Calculated properties

Y2Cu3As4 (P4/nmm)
functional: r²SCAN+rVV10
E_form: -0.8 eV per atom

Hf5BAs3 (P63/mcm)
functional: r²SCAN
E_form: -0.9 eV per atom

Ni8Sn (I4/mmm)
functional: PBEsol
E_form: -0.1 eV per atom

CuMgAlTe3 (P222)
functional: r²SCAN+rVV10
E_form: -0.6 eV per atom

Zr9C (C2/m)
functional: r²SCAN
E_form: -0.2 eV per atom

Co8NiPd (P4/m)
functional: r²SCAN
E_form: 0.0 eV per atom

ScPtGe2As5 (C2/m)
functional: r²SCAN+rVV10
E_form: -0.5 eV per atom

Sr3LaMo3O12 (P-1)
functional: r²SCAN+U
E_form: -2.8 eV per atom

Zr6AlGe (C2)
functional: r²SCAN
E_form: -0.4 eV per atom

K2BaTe2 (P4/nmm)
functional: r²SCAN+rVV10
E_form: -1.5 eV per atom

Mg3SiO4F2 (Pnma)
functional: r²SCAN
E_form: -3.3 eV per atom

Ti4Ta7Mn (P42/mmc)
functional: r²SCAN
E_form: 0.1 eV per atom

Ag2VO(SO4)2 (Cc)
functional: r²SCAN+U+rVV10
E_form: -1.4 eV per atom

Bi2SbTe5 (R-3m)
functional: r²SCAN+rVV10
E_form: -0.1 eV per atom

AlO(NO3) (I-4)
functional: r²SCAN+rVV10
E_form: -1.5 eV per atom

Zr2S5 (P21/m)
functional: r²SCAN+rVV10
E_form: -1.6 eV per atom

CsHgTeO3 (R-3m)
functional: r²SCAN
E_form: -1.2 eV per atom

Ba2CaY2C3 (P63/mmc)
functional: r²SCAN
E_form: -0.1 eV per atom

Ti7B3 (C2/m)
functional: r²SCAN
E_form: -0.5 eV per atom

NbV2O7 (Pa-3)
functional: r²SCAN
E_form: -2.7 eV per atom

Cs2TlMnBr3Cl3 (I4/mmm)
functional: r²SCAN+rVV10
E_form: -1.6 eV per atom

BAsO3Se (P1)
functional: r²SCAN+rVV10
E_form: -1.6 eV per atom

TiTa3N6 (P63/mcm)
functional: r²SCAN
E_form: -1.0 eV per atom

FeCoAg2 (I4/mmm)
functional: r²SCAN
E_form: 0.4 eV per atom

SrMn3HfN5 (R3m)
functional: r²SCAN
E_form: -0.8 eV per atom

Fe7Pt4Ga (Pmmm)
functional: r²SCAN
E_form: -0.3 eV per atom

NbCO4 (C2/m)
functional: r²SCAN+rVV10
E_form: -2.1 eV per atom

ScFe4Ga8 (I4/mmm)
functional: r²SCAN
E_form: -0.2 eV per atom

Ag2SiO3 (Cmc21)
functional: r²SCAN+rVV10
E_form: -1.6 eV per atom

Sb2F7 (P21/m)
functional: r²SCAN+rVV10
E_form: -2.5 eV per atom

cadmium phosphide (R-3)
functional: r²SCAN
E_form: -0.1 eV per atom
experimental value: Cd3P2 (P42/nmc): formation enthalpy -120 kJ/mol (298 K, thermochemical tables)

Sr2YPSe6 (P-1)
functional: r²SCAN
E_form: -1.5 eV per atom